Calculated properties

- inverse Heusler Fe$_2$CoSi: r2SCAN meta-GGA cell volume per atom 11 Å³ per atom
- α-MoO$_3$, (100) biaxial strain, ε$_∥$ = +1.6%, ε$_⊥$ = 0: DSH calculated direct band gap 5.163 eV; vs lab value: MoO3 (orthorhombic alpha-MoO3, Pnma): smallest direct gap 3.2 eV (nanostructure, diffuse reflectance spectroscopy)
- tetragonal Bi$_4$Ge$_3$O$_{12}$ (I4/mmm, #139): GW (G₀W₀@PBEsol) calculated band gap E$_g$ 2.3 eV; vs lab value: Bi4Ge3O12 (eulytite, I-43d): band gap 4.1 eV (298 K, approximate value)
- Sc5FeAg4 (P4/mmm): MACE-MPA-0 (machine-learned potential) formation energy -0.2 eV/atom
- güggenite (MgCu$_2$O$_3$), +1% strain along [100], no Poisson relaxation: DFT (PBEsol) energy difference ΔE with respect to the unstrained lattice 0.802 meV/atom, uniaxial stress (+ tensile, − compressive) 3.122 GPa
- SrY2Te4 (P2/m): DFT-LDA (remark: doubtful: it includes the strain energy of another functional's geometry) formation energy -1.5 eV/atom
- Sr2SnO2S2 (C2/m): DFT (PBEsol) formation energy -2.0 eV/atom
- monoclinic ZrNbIr$_{10}$ (C2/m, #12): PET-MAD-S 1.6 (machine-learned potential) B$_0$ 257 GPa
- cubic MgNbFe$_2$ (Fm-3m, #225): HSE06 hybrid DFT (remark: doubtful: the cell is unstable against strain in DFT) B$_0$ 110 GPa
- monoclinic Ca$_4$FeNi$_2$C$_5$ (C2/m, #12): MACE-MPA-0 (machine-learned potential) (remark: not the ground state) cell volume per atom 16 Å³ per atom
- trigonal ZrS$_2$O$_6$ (P-3m1, #164): r²SCAN+D3(BJ) 50th-percentile optical transition energy 8.363 eV
- Rn (Fm-3m), started as fcc: r²SCAN+D3(BJ) Hill-averaged shear modulus G$_H$ 1.96 GPa, Young's modulus E in the Hill approximation 4.90 GPa, C$_{11}$ 4.80 GPa, C$_{12}$ 2.50 GPa, C$_{44}$ 2.79 GPa
- trigonal Si$_3$GeSn$_2$ (P3m1, #156), (0001) in-plane biaxial strain of -2%: HSE06 hybrid DFT calculated band gap E$_g$ 0.0 eV
- Ga2AlB2N5 (Imm2), +5.4% shear strain between [010] and [001]: DFT (PBEsol) (remark: doubtful) harmonic mean of the directional hole effective masses 0.821 m₀
- IrCo5Ni (Cmcm): r2SCAN meta-GGA (remark: doubtful) formation energy 0.0 eV/atom
- Au2CdSiS4 (Pmn21): DFT (PBEsol) formation energy -0.3 eV/atom
- Cu2ZnSnS4 (I-4), +1.6% biaxial strain in the (110) plane: r2SCAN meta-GGA cell volume per atom 20 Å³ per atom; vs lab value: unstrained Cu2ZnSnS4 (I-4): volume 20.02 Å³/atom (293 K, diffraction)
- trigonal MnAs$_2$Se$_2$ (P-3m1, #164): rev-vdW-DF2+SOC D(E) averaged from about 0.2 eV below to about 0.2 eV above E$_F$ 0.480 states/eV per atom, maximum atom-resolved spin moment 2.240 μB, maximum absolute site-resolved orbital moment m$_{orb}$ 0.021 μB
- monoclinic Ag$_2$CdGeTe$_3$S (Cm, #8), Cm-type order, 50% pairs of dissimilar atoms: r2SCAN meta-GGA harmonic mean of the directional hole effective masses 0.245 m₀, total energy minus that of the P1 configuration in which 67% of pairs are unlike 4.912 meV/atom
- orthorhombic Ge$_2$H$_6$O$_2$S (Cmcm, #63), -0.75% strain applied along the [010] axis: GW (G₀W₀@HSE06) calculated band gap E$_g$ 5.7 eV
- LiSeAsTe (Cm): DFT (PBEsol) formation energy -0.4 eV/atom
- LaMnNP (P4/nmm), -1.5% biaxial strain in the (001) plane: DFT-LDA (remark: doubtful) magnetocrystalline anisotropy energy E$_{MCA}$ (positive favors an easy axis) 0.008 meV/atom, E$_{MCA}$/V (easy axis positive) 0.097 MJ/m³, orbital moment m$_{orb}$ of the most strongly magnetic element -0.001 μB, energy difference ΔE with respect to the unstrained lattice 7.181 meV/atom, average in-plane stress (σ$_{xx}$ + σ$_{yy}$)/2 (tensile > 0) -5.533 GPa
- tetragonal TaMn$_2$In (P4/mmm, #123), magnetic ordering: ferromagnetic: DFT (PBEsol) cell volume per atom 15 Å³ per atom
- trigonal BaInAlF$_6$ (P312, #149): PET-MAD-S 1.6 (machine-learned potential) wavenumber of the lowest-lying optical phonon at the Brillouin zone centre (negative if imaginary) 39.14 cm^-1